| compound | space group | case | method | remark | result | experiment |
|---|---|---|---|---|---|---|
| Al2 Co1 Rh1 | Fm-3m | - | PET-OMAD-S (machine-learned potential) | - | arithmetic mean of the Voigt and Reuss shear moduli 95.78 GPa; VRH-averaged elastic modulus E 245.3 GPa; elastic constant C11 275.8 GPa; elastic constant C12 141.9 GPa; elastic constant C44 121.7 GPa; polycrystalline Poisson's ratio ν (Hill average) 0.281 | - |
| Mg1 S3 Se3 Zn5 | P3m1 | - | PET-OMat-S (machine-learned potential) | - | arithmetic mean of the Voigt and Reuss shear moduli 27.64 GPa; VRH-averaged elastic modulus E 71.80 GPa; elastic constant C11 103.9 GPa; elastic constant C12 40.71 GPa; elastic constant C13 33.81 GPa; elastic constant C33 110.7 GPa | - |
| ordered In0.25Ga0.75Sb | P-4m2 | - | PET-MAD-S 1.6 (machine-learned potential) | - | arithmetic mean of the Voigt and Reuss shear moduli 26.01 GPa; VRH-averaged elastic modulus E 65.68 GPa; elastic constant C11 85.44 GPa; elastic constant C12 17.57 GPa; elastic constant C13 34.71 GPa; elastic constant C33 70.33 GPa | - |
| Pd4 Ta5 V1 | Cmmm | - | PET-MAD-S 1.6 (machine-learned potential) | - | arithmetic mean of the Voigt and Reuss shear moduli 50.29 GPa; VRH-averaged elastic modulus E 137.9 GPa; highest Γ-point phonon frequency of the simulation cell 253.1 cm^-1; formation energy referenced to the I4/mmm phases of Ta3Pd2 and V3Pd2 5.450 meV atom⁻¹; polycrystalline Poisson's ratio ν (Hill average) 0.371; longitudinal sound velocity vl (polycrystalline) 4.175 km s⁻¹ | - |
| CaMgAsN3 | P21 | - | PET-OMat-S (machine-learned potential) | - | arithmetic mean of the Voigt and Reuss shear moduli 58.48 GPa; VRH-averaged elastic modulus E 149.6 GPa; highest Γ-point phonon frequency of the simulation cell 798.5 cm^-1; formation energy referenced to the Cmc21 phases of Mg2AsN3 and Ca2AsN3 1.632 meV atom⁻¹; polycrystalline Poisson's ratio ν (Hill average) 0.279; longitudinal sound velocity vl (polycrystalline) 7.256 km s⁻¹ | - |
| Cu2 Mg1 Y1 | P4/mmm | - | PET-OMat-S (machine-learned potential) | - | arithmetic mean of the Voigt and Reuss shear moduli 25.53 GPa; VRH-averaged elastic modulus E 67.19 GPa; elastic constant C11 76.39 GPa; elastic constant C12 49.02 GPa; elastic constant C13 52.69 GPa; elastic constant C33 88.14 GPa | - |
| Al1 N3 Sc2 | P-3m1 | - | PET-OMAD-S (machine-learned potential) | - | arithmetic mean of the Voigt and Reuss shear moduli 148.1 GPa; VRH-averaged elastic modulus E 363.2 GPa; elastic constant C11 435.6 GPa; elastic constant C12 121.9 GPa; elastic constant C13 104.6 GPa; elastic constant C33 458.3 GPa | - |
| TaNbCN | P-6m2 | - | SevenNet-0 (machine-learned potential) | - | arithmetic mean of the Voigt and Reuss shear moduli 120.7 GPa; VRH-averaged elastic modulus E 316.5 GPa; elastic constant C11 424.2 GPa; elastic constant C12 161.1 GPa; elastic constant C13 187.2 GPa; elastic constant C33 651.7 GPa | - |
| Cr1 Hf2 Rh1 | P4/mmm | - | PET-OMat-S (machine-learned potential) | - | arithmetic mean of the Voigt and Reuss shear moduli 62.45 GPa; VRH-averaged elastic modulus E 165.1 GPa; elastic constant C11 225.4 GPa; elastic constant C12 124.6 GPa; elastic constant C13 112.8 GPa; elastic constant C33 240.0 GPa | - |
| In2Al3As4Sb | R3m | - | SevenNet-l3i5 (machine-learned potential) | - | arithmetic mean of the Voigt and Reuss shear moduli 23.39 GPa; VRH-averaged elastic modulus E 61.44 GPa; elastic constant C11 87.32 GPa; elastic constant C12 37.77 GPa; elastic constant C13 36.20 GPa; elastic constant C33 100.1 GPa | - |
| Zr3Ti6C2N | C2/m | - | PET-MAD-S 1.6 (machine-learned potential) | - | arithmetic mean of the Voigt and Reuss shear moduli 82.08 GPa; VRH-averaged elastic modulus E 202.7 GPa; highest Γ-point phonon frequency of the simulation cell 645.3 cm^-1; formation energy referenced to the Cmmm phases of ZrTi2N and ZrTi2C -5.040 meV atom⁻¹; polycrystalline Poisson's ratio ν (Hill average) 0.235; longitudinal sound velocity vl (polycrystalline) 6.645 km s⁻¹ | - |
| NbO-type tungsten mononitride | - | - | PET-OMAD-S (machine-learned potential) | - | arithmetic mean of the Voigt and Reuss shear moduli 203.3 GPa; VRH-averaged elastic modulus E 511.8 GPa; elastic constant C11 781.1 GPa; elastic constant C12 139.7 GPa; elastic constant C44 148.6 GPa; polycrystalline Poisson's ratio ν (Hill average) 0.259 | WN (phase not stated): Young's modulus 390 GPa (single crystal) |
| N2 Na1 Ta1 | I-42d | - | GGA-PBEsol | - | arithmetic mean of the Voigt and Reuss shear moduli 36.16 GPa; VRH-averaged elastic modulus E 92.40 GPa; elastic constant C11 120.7 GPa; elastic constant C12 33.46 GPa; elastic constant C13 55.35 GPa | - |
| Lu2Si2O7 | C2/m | - | r²SCAN | - | arithmetic mean of the Voigt and Reuss shear moduli 67.83 GPa; VRH-averaged elastic modulus E 178.1 GPa; highest Γ-point phonon frequency of the simulation cell 1114 cm^-1; polycrystalline Poisson's ratio ν (Hill average) 0.313; longitudinal sound velocity vl (polycrystalline) 6.334 km s⁻¹; polycrystalline shear wave velocity 3.307 km s⁻¹ | Young's modulus 178 GPa |
| ordered RuGe0.5Sn0.5 | P4/mmm | - | PET-OMat-S (machine-learned potential) | - | arithmetic mean of the Voigt and Reuss shear moduli 50.91 GPa; VRH-averaged elastic modulus E 139.7 GPa; elastic constant C11 318.2 GPa; elastic constant C12 103.1 GPa; elastic constant C13 129.2 GPa; elastic constant C33 282.9 GPa | - |
| Ag1 Cu2 Fr1 Se1 Te1 | Cm | 1 + 1 superlattice | PET-MAD-S 1.6+D3(BJ) (machine-learned potential) | doubtful: it relaxed to a cell whose proportions differ from the given one's by over 8% | arithmetic mean of the Voigt and Reuss shear moduli 7.21 GPa; VRH-averaged elastic modulus E 19.23 GPa; highest Γ-point phonon frequency of the simulation cell 297.4 cm^-1; polycrystalline Poisson's ratio ν (Hill average) 0.334; longitudinal sound velocity vl (polycrystalline) 2.270 km s⁻¹; polycrystalline shear wave velocity 1.135 km s⁻¹ | - |